DFT results

tetragonal sodium tetraselenophosphate (Na3PSe4) in #114; r2SCAN+rVV10; mean atomic volume 24 Å³/atom
monoclinic cadmium metasilicate (CdSiO3) in #15; r2SCAN; mean atomic volume 12 Å³/atom; vs experimental value: CdSiO3 (P21/c): volume = 12.62 Å³/atom (293 K, diffraction)
TmTh2Pt2AgSn3 in Amm2; r2SCAN+rVV10; mean atomic volume 23 Å³/atom
tetragonal KTlIn2TeSe3 in #127; r2SCAN+rVV10; mean atomic volume 29 Å³/atom
tetragonal thorium silicate (ThSiO4) in #88; r2SCAN; mean atomic volume 12 Å³/atom; vs experimental value: ThSiO4 (I41/amd): volume = 13.45 Å³/atom (diffraction)
orthorhombic BaPrCuS3 in #63; r2SCAN+rVV10; mean atomic volume 24 Å³/atom
cubic calcium iron hydride (Ca2FeH6) in #225; r2SCAN; mean atomic volume 9 Å³/atom
tetragonal Y4Sb3Te3 in #99; r2SCAN+rVV10; mean atomic volume 29 Å³/atom
tetragonal LiBe2AlS4 in #82; r2SCAN; mean atomic volume 17 Å³/atom
orthorhombic BaMgSiS4 in #40; r2SCAN; mean atomic volume 26 Å³/atom
rhombohedral Zn8Al16O31 in #160; r2SCAN; mean atomic volume 10 Å³/atom
orthorhombic SrW2O6 in #60; r2SCAN+U; mean atomic volume 13 Å³/atom
orthorhombic BaWO3F2 in #59; HSE06; mean atomic volume 15 Å³/atom
ScInS2 in R-3m; r2SCAN+rVV10; mean atomic volume 22 Å³/atom
Mg2PbN in R-3m; r2SCAN; mean atomic volume 18 Å³/atom
MoOsB4 in Pmma; r2SCAN; mean atomic volume 9 Å³/atom
tetragonal Nb2Si3As in #129; r2SCAN; mean atomic volume 16 Å³/atom
trigonal GaSiCN in #156, NSP calculation; r2SCAN; mean atomic volume 11 Å³/atom
monoclinic NaCaMgAlS4 in #7; r2SCAN; mean atomic volume 24 Å³/atom
cubic Y4C3 in #220; r2SCAN; mean atomic volume 17 Å³/atom
trigonal iridium ditelluride; vdW-DF-cx; mean atomic volume 24 Å³/atom; vs experimental value: IrTe2 (C2): volume = 23.77 Å³/atom (100 K, diffraction)
orthorhombic Zr2MoCo2 in #71; r2SCAN; mean atomic volume 16 Å³/atom
orthorhombic Sc2NbB4 in #44; r2SCAN+rVV10; mean atomic volume 11 Å³/atom
HgAl2GeSb4 in I-4; r2SCAN; mean atomic volume 30 Å³/atom
tetragonal ordered YSe0.75S0.25 in #139; r2SCAN+rVV10; mean atomic volume 23 Å³/atom
Ni2Be in I4/mmm; r2SCAN; mean atomic volume 9 Å³/atom
As2Te2Se in P21; rev-vdW-DF2; mean atomic volume 29 Å³/atom
orthorhombic ScW2N4 in #51, NSP calculation; r2SCAN; mean atomic volume 11 Å³/atom
rhombohedral BiZnO3 in #146; r2SCAN; mean atomic volume 13 Å³/atom
NaPS2 in Cc; r2SCAN+rVV10; mean atomic volume 22 Å³/atom
monoclinic K5Cu3O4 in #4; r2SCAN+U; mean atomic volume 21 Å³/atom
trigonal ZrNb2 in #164; r2SCAN+rVV10; mean atomic volume 19 Å³/atom